K6OCl3 (space group R-3c) / r²SCAN+rVV10 / theoretical minimum direct energy gap 0.90 eV
BiNaRbF6 (space group P-31c) / DFT-r2SCAN / theoretical minimum direct energy gap 0.67 eV / theoretical band gap with SOC 0.62 eV
AlGaCu2Te4 (space group I-42m) / GW (G₀W₀@r²SCAN) / theoretical minimum direct energy gap 1.29 eV / theoretical band gap with SOC 1.07 eV / theoretical minimum direct band gap with spin-orbit coupling 1.13 eV; vs measured: AlGaCu2Te4 (alloy, I-42d): band gap = 1.65 eV (film, optical absorption), band gap = 1.45 eV (nanostructure)
Rh2LaBa3O9 (space group P-3m1) / DFT-HSE06 / theoretical minimum direct energy gap 0.63 eV
LaBN2 (space group P-1) / GW (G₀W₀@r²SCAN) / theoretical minimum direct energy gap 3.54 eV / theoretical band gap with SOC 3.38 eV / theoretical minimum direct band gap with spin-orbit coupling 3.54 eV
MoAg2I4O14 (space group C2/c), at the r2SCAN geometry / G₀W₀@r²SCAN, plus r²SCAN's shift by spin-orbit coupling / theoretical minimum direct energy gap 4.05 eV
CuLaS2 (space group P2_1/c) / GW (G₀W₀@r²SCAN) / theoretical minimum direct energy gap 2.24 eV / theoretical band gap with SOC 2.24 eV / theoretical minimum direct band gap with spin-orbit coupling 2.24 eV
TiCu2Rb2S4 (space group P4_2/mcm), at the r2SCAN geometry / G₀W₀@r²SCAN / theoretical minimum direct energy gap 3.25 eV
ceria (CeO2) (space group Fm-3m), on the r2SCAN structure / G₀W₀@r²SCAN, plus r²SCAN's shift by spin-orbit coupling / theoretical minimum direct energy gap 3.29 eV; vs measured: smallest direct gap = 3.37 eV (fluorite, powder, diffuse reflectance)
cubic pyrochlore AgSbO3, at the r2SCAN geometry / G₀W₀@PBE / theoretical minimum direct energy gap 2.37 eV; vs measured: band gap = 2.3 eV (powder, spectroscopic ellipsometry)
Ti3O7H2 (space group C2/m), at the r2SCAN+rVV10 geometry / G₀W₀@HSE06 / theoretical minimum direct energy gap 5.54 eV; vs measured: Ti3O7H2 (layered trititanate, C2/m): band gap = 3.65 eV (nanostructure, UV-vis diffuse reflectance)
Ra4YIr3O12 (space group R-3m) / DFT-HSE06 / theoretical minimum direct energy gap 1.03 eV
Bi2Ba5P (space group Pnma) / r²SCAN+rVV10 / theoretical minimum direct energy gap 0.42 eV / theoretical band gap with SOC 0.39 eV
Cu2AlBSe4 (space group I-4) / GW (G₀W₀@r²SCAN) / theoretical minimum direct energy gap 2.71 eV / theoretical band gap with SOC 2.69 eV / theoretical minimum direct band gap with spin-orbit coupling 2.69 eV
Ti2HfMg3N6 (space group C2/m) / GW (G₀W₀@r²SCAN) / theoretical minimum direct energy gap 2.32 eV / theoretical band gap with SOC 1.46 eV / theoretical minimum direct band gap with spin-orbit coupling 2.32 eV
NbCa5N4F2 (space group Amm2) / DFT-r2SCAN / theoretical minimum direct energy gap 0.84 eV
Ag2WO4 (space group Pnn2), on the r2SCAN structure / G₀W₀@r²SCAN, plus r²SCAN's shift by spin-orbit coupling / theoretical minimum direct energy gap 3.19 eV; vs measured: optical gap = 3.22 eV (at an unstated temperature, on a commercial sample)
InCuSr2O3S (space group P4/nmm) / GW (G₀W₀@r²SCAN) / theoretical minimum direct energy gap 2.35 eV / theoretical band gap with SOC 2.33 eV / theoretical minimum direct band gap with spin-orbit coupling 2.33 eV; vs measured: band gap = 2.29 eV (powder, diffuse reflectance)
pyrite FeS2 (space group Pa-3), at the r2SCAN geometry / G₀W₀@r²SCAN / theoretical minimum direct energy gap 1.06 eV
CeOI (space group P4/nmm) / DFT-HSE06 / theoretical minimum direct energy gap 3.27 eV
skutterudite CoAs3, at the r2SCAN geometry / G₀W₀@r²SCAN / theoretical minimum direct energy gap 0.34 eV; vs measured: band gap = 0.18 eV (polycrystal, approximate, thermal activation, hot-pressed, Hall coefficient vs temperature)
monoclinic CrSrO4, at the r2SCAN geometry / G₀W₀@r²SCAN, plus r²SCAN's shift by spin-orbit coupling / theoretical minimum direct energy gap 5.10 eV
Cs8Br3Cl4 (space group C2/m) / DFT-HSE06 / theoretical minimum direct energy gap 0.79 eV
V4CsS8 (space group C2) / DFT-HSE06 / theoretical minimum direct energy gap 0.61 eV